Simulation summary

WSTe (space group P-6m2, #187), neutral tungsten vacancy (next to 6 Te), 36-atom cell, from the pure elements; PBE+rVV10L (remark: doubtful: it includes the strain energy of another functional's geometry); formation energy: 2.12 eV
AlF3 (aluminum trifluoride) (space group R-3m, #166); PBE; average volume per atom: 12.2 Å³ per atom; vs expt.: AlF3 (R-3c): volume 10.90 Å³/atom (diffraction)
rutile stannic oxide (space group P42/mnm, #136); PET-OMat-S (machine-learned potential); average volume per atom: 12.6 Å³ per atom; vs expt.: volume 11.91 Å³/atom (diffraction)
ordered Mg0.25Cd0.75S (space group P21/m, #11), (010) surface, 7.6 Å film; PBEsol; E_vac − E_CBM: 4.68 eV
hexagonal trisodium antimonide (space group P63/mmc, #194), (0001) surface, 4.7 Å film; LDA; VBM depth below vacuum: 2.95 eV; vs expt.: Na3Sb (P63/mmc): ionisation energy 3.1 eV (film, effective photoemission threshold of photocathode)
GeSi2N4 (space group P21/m, #11); PBEsol; average volume per atom: 11.1 Å³ per atom
ZrTi3VN5 (space group I4mm, #107), (110) surface, 6.5 Å film; r2SCAN; net spin moment: 0.14 μB/atom
ilmenite-type LN, (0001) surface, 9.5 Å film; r2SCAN; VBM depth below vacuum: 7.04 eV
MnVO4 (space group Pmn21, #31), (100) surface, 8.6 Å film; WC; VBM depth below vacuum: 5.56 eV
NaBiO3 (sodium bismuthate(V)) (space group R-3c, #167); r2SCAN; Γ-point frequency of the computational cell's topmost phonon branch: 667.2 cm⁻¹
ordered In0.5Ga0.5Te (space group I4/mcm, #140), tin incorporated on the gallium sublattice, 1 in 8; PBEsol; a: 8.243 Å; lattice constant c: 6.767 Å; average bond length at the dopant site (4 nearest neighbors): 2.888 Å; relative change in volume per atom: 1.070 %
Nb2O5 (niobia) (space group Pbam, #55); LDA; heat of formation: -2.85 eV per atom; vs expt.: Nb2O5 (phase not stated): formation enthalpy -455.2 kcal/mol, or -2.82 eV/atom (298 K, combustion calorimetry)